Simulation summary

compound, symmetry, system, theory, remark, result, experimental value
KCoO₂, Cmme, "+2% biaxial strain in the (110) plane, other dimensions held", GGA-PBEsol, -, mean nearest-neighbor separation 2.043 angstrom; d_min(Co–first shell) 1.742 angstrom; d_max from Co to its first coordination shell 1.742 angstrom, -
MoFeCuZn, P4mm, -, PET-OMat-S (machine-learned potential), -, G_Hill 58.31 GPa; Young's modulus (Voigt–Reuss–Hill average) 155.5 GPa; C11 259.5 GPa; C12 82.78 GPa; C13 132.6 GPa; C33 189.2 GPa, -
Co₂AgCu, P2/m, -, GGA-PBEsol, -, net spin moment 0.8 μB per atom, -
GeBiSbSe₄, I4̄m2, -, GGA-PBEsol, -, ΔHf -0.2 eV atom⁻¹, -
NaMnMo₂O₈, C2/c, -, PBE+U, -, "calculated lowest unoccupied minus highest occupied band energy on the Brillouin-zone sampling grid (can exceed the band gap, 0 if smaller than 0.1 eV) 0.74 eV", -
β-Sn₃N₄, -, -, LDA, -, lowest zone-center optical phonon frequency (negative if imaginary) 54.40 cm^-1, -
Mg₂Cd₂S₃Se, Cmmm, +1% biaxial strain in the (010) plane, GGA-PBE, without LO-TO splitting, highest phonon wavenumber at q = 0 (without LO–TO splitting) 275 cm^-1, -
Ga3PAs2, P3m1, -1.5% biaxial strain in the (0001) plane, GGA-PBE, -, lowest zone-center optical phonon frequency (negative if imaginary) 55.94 cm^-1, -
B₇N₄P₃, R3m, -0.75% biaxial strain in the (0001) plane, PET-MAD-S 1.6 (machine-learned potential), -, volume 8 Å³/atom, -
YNbO₄, Pmn2₁, -, GGA-PBEsol, -, ΔHf -3.1 eV atom⁻¹, -
NbWMo₂, Pm, -, PET-OMAD-S (machine-learned potential), -, G_Hill 87.49 GPa; Young's modulus (Voigt–Reuss–Hill average) 234.2 GPa, -
Sr₂Bi₂O₄BrCl, Amm2, -2.25% biaxial strain in the (001) plane, GGA-PBE, -, volume 21 Å³/atom, -
MnP-type NiSi, Pnma, +2.4% biaxial strain in the (001) plane, MACE-MPA-0 (machine-learned potential), -, volume 12 Å³/atom, unstrained NiSi (Pnma): volume = 12.09 Å³/atom (diffraction)
FeNbSe4, Cm, -0.5% biaxial strain in the (100) plane, PBE+D3(BJ), -, a-axis lattice constant 12.70 angstrom; cell length b 3.359 angstrom; c 5.543 angstrom; ρ 6.597 g/cm3; mean nearest-neighbor separation 2.436 angstrom; d_min(Fe–first shell) 2.411 angstrom, -
alpha-ZnAl₂S₄, -, -, GGA-PBEsol, -, a-axis lattice constant 9.976 angstrom; ρ 3.313 g/cm3; mean nearest-neighbor separation 2.343 angstrom, "a = 9.988 Å (α, spinel), density = 3.306 g/cm³ (spinel, calculated from lattice parameter)"
Si, Ia3̄, -, RPBE, doubtful, lowest zone-center optical phonon frequency (negative if imaginary) 158.1 cm^-1, -